First-principles data

According to HSE06, a Ga-on-Ge substitution in Y3NiAl3Ge2 [P31m, #157] (1 of 6 replaced) has an energy of substitution of 0.29 eV. At the r2SCAN level, a neutral Pb vacancy defect in a sheet of In2PbF4 (28-atom host supercell) shows a highest spin magnetic moment among all atomic sites of 0.173 μB. At the PBE0 level, chalcopyrite-type AgFeS2 shows a theoretical widest DOS gap near the Fermi level EF of 2.591 eV, a theoretical HOMO-LUMO energy gap ΔEHL of 2.591 eV and a highest spin magnetic moment among all atomic sites of 3.759 μB. Measurements on AgFeS2 (I-42d) find a band gap of 0.88 eV (nanostructure, optical measurements on nanowire ensembles). According to mTASK, PaCl4 [I41/amd, #141] has a highest spin magnetic moment among all atomic sites of 1.077 μB. At the HSE12s level, CaTaNbRu3 [I4/mmm, #139] shows a near-Fermi-level density of states (DOS, window half-width ≈ 0.4 eV) of 0.359 states/eV per atom and a formation energy referenced to the P4/mmm phases of CaNb2Ru3 and CaTa2Ru3 of 0.661 meV/atom. According to PBEsol, Ta6CrRu [I4/mmm, #139] has a C33 of 337.5 GPa, a C44 of 95.47 GPa, a Poisson's ratio νH in the Hill approximation of 0.324, a vL (polycrystal) of 4.747 km/s, a transverse acoustic velocity vT in polycrystalline form of 2.422 km/s and a Debye temperature derived from elastic moduli of 318.9 K. At the r2SCAN level, Ba3FeSn2O9 [P-3m1, #164] shows a lattice parameter a of 5.755 Å and a unit-cell parameter c of 7.062 Å. At the AM05 level, a Ge-on-Sn substitution (site 2 of 3) in MgLa2Sn8 [Cmmm, #65] (1 of 24 replaced) (remark: doubtful: it includes the strain energy of another functional's geometry) shows an energy of substitution of 0.26 eV. According to optB88-vdW, Ti4AgZn [P4/mmm, #123] has a theoretical energy gap of 0.00 eV. At the HSE06 level, the (001) surface of YScSb2 [Pmmn, #59] (film thickness 8.4 Å) (remark: doubtful: it includes the strain energy of another functional's geometry) shows a specific surface energy of 1.07 J m⁻². According to HSE06, a Te-on-S substitution (site 5 of 5) in Mg2Cd2ZnS5 [Imm2, #44] (1 of 15 replaced) (remark: doubtful: it includes the strain energy of another functional's geometry) has an energy of substitution of 1.07 eV. At the PBEsol0 level, a neutral Ca vacancy defect in Ca2NH [Fd-3m, #227] (32-atom host supercell) shows a theoretical HOMO-LUMO energy gap ΔEHL of 1.302 eV, a net spin magnetisation per cell of 2 μB and a highest spin magnetic moment among all atomic sites of 0.612 μB.